DFT (r2SCAN) gives In3Ti2 (space group P4/m, #83) a formation energy from the elements of -0.2 eV atom⁻¹.

BEEF-vdW gives fluorine-site chlorine (ClF) (4-fold site) in NbNaRb2OF5 (space group I4mm, #107) (1-in-20 replacement) (remark: doubtful: the average over energy may be far from the value at the Fermi level itself, and can even change the other way) an average DOS within approximately ±0.4 eV of the Fermi level of 0.282 states/eV per atom.

DFT-PBEsol predicts that Pb3MgS4 (space group R-3m, #166) (remark: doubtful: the gap is so narrow that the bands may be inverted) has an electron effective mass m* of 0.26 m_e.

DFT (r2SCAN) predicts that NbTaHf2O8 (space group Cmm2, #35) has an average volume per atom of 12 Å^3/atom.

DFT-PBEsol gives Al4Pt3MnY2 (space group C222, #21) an average DOS within approximately ±0.4 eV of the Fermi level of 0.634 states/eV per atom, a spin polarisation in the vicinity of the Fermi level of -10.44 % and a largest atomic spin magnetic moment of 2.713 μB.

DFT-PBEsol gives the Co4Cr(110) surface (space group I4/m, #87) (film thickness 3.9 Å) (remark: doubtful) a mean distance to the closest neighbouring atom of 2.333 Å, a film thickness measured between the outermost atomic centers of 2.888 Å and a shortest nearest-neighbor distance of 2.324 Å.

DFT-PBEsol predicts that rhodium-site silver (AgRh) in Co2RhNb2 (space group P4/mbm, #127) (1-in-6 replacement) has a substitutional energy of 1.0 eV.

DFT-PBEsol predicts that the Pd4Nb(100) surface (space group I4/m, #87) (film thickness 9.4 Å) has a surface energy of 2.3 J/m^2.

r2SCANh gives germanium-site iron (FeGe) in alpha-germanium telluride (space group R3m, #160) (doped with 6.25% iron) (remark: doubtful: the k-points may have missed a band edge, or a crossing of bands) a calculated maximum gap around the Fermi energy of 1.229 eV and a calculated HOMO-LUMO gap of 1.229 eV. When undoped GeTe (distorted rock salt, R3m) is measured, the band gap is 0.6 eV.

r2SCAN+D3(BJ) gives a neutral oxygen interstitial (O_i) in In8Te3Se4S (space group Pm, #6) (32-atom simulation cell, with respect to the elemental phases) an E_form of -1.9 eV.

DFT (r2SCAN) gives Fe substituting for Rh in MgRhPtAl (space group F-43m) (1 in 8) an a of 6.084 Å, a mean dopant–neighbour distance over the 8 closest atoms of 2.605 Å and a volume change per atom of -0.702 %.

PET-MAD-S 1.6 (machine-learned potential) gives InAl2PSb2 (space group P3m1) (remark: without LO-TO splitting) a highest-frequency Γ mode without LO–TO splitting of 356 cm^-1.

r2SCAN+D3(BJ)-ATM predicts that Sn substituting for Zr in a sheet of Hf3Zr2Se10 (1 in 4) has an E_vac − E_VBM of 6.0 eV.

rVV10 gives a neutral sulfur-on-tellurium antisite (STe) in PtSTe (space group C2/m, #12) (36-atom simulation cell, with respect to the elemental phases) an E_form of 0.0 eV.

DFT-PBEsol gives I substituting for Te (site 5 of 7) in MgCd5HgTe7 (space group P1) (1 in 14) a substitutional energy of 0.5 eV.

HSE12s gives the Sc2YS3(11-20) surface (space group P-3m1, #164) (film thickness 5.6 Å) a work function φ of 2.6 eV.

DFT (r2SCAN) predicts that silicon-site germanium (GeSi) (site 3 of 3) in MoTi3Si4 (space group Cmc2_1, #36) (doped with 6.25% germanium) has an a of 7.337 Å, a lattice constant b of 9.906 Å, a unit-cell edge length c of 6.409 Å, a mean dopant–neighbour distance over the 9 closest atoms of 2.602 Å and a volume change per atom of 0.539 %.

DFT (r2SCAN) gives carbon-site silicon (SiC) in Nb4TiC4 (space group I4/m, #87) (1-in-16 replacement) an a of 7.087 Å, a unit-cell edge length c of 4.524 Å, a mean dopant–neighbour distance over the 6 closest atoms of 2.394 Å and a volume change per atom of 2.838 %.

PET-OMat-S (machine-learned potential) gives aluminum-site mercury (HgAl) (site 1 of 2) in Al3Cu (space group I4/mmm, #139) (1-in-24 replacement) a substitutional energy of 0.6 eV.

rev-vdW-DF2 predicts that SnZn2GeS6 (space group R3, #146) has a reciprocal of the direction-averaged inverse hole effective mass of 0.490 m_e and a ZnGeS3–ZnSnS3 mixing energy (R-3 endmembers as reference) of 5.362 meV per atom.

DFT-PBEsol gives La2Au6Al (space group P-3m1) an average volume per atom of 21 Å^3/atom.

hybrid DFT (HSE06) predicts that AuPd6Sb2 (space group C2/m, #12) has an average DOS within approximately ±0.4 eV of the Fermi level of 0.338 states/eV per atom.

SevenNet-0 (machine-learned potential) gives a neutral Li vacancy in RbLiSe (space group P4/nmm) (24-atom cell, from the pure elements) an E_form of 2.2 eV.

hybrid DFT (HSE06) predicts that carbon-site boron (BC) (next to 3 Hf and 3 Zr) in ZrHf3C2N2 (space group R3m, #160) (1-in-8 replacement) has an average DOS within approximately ±0.4 eV of the Fermi level of 0.185 states/eV per atom.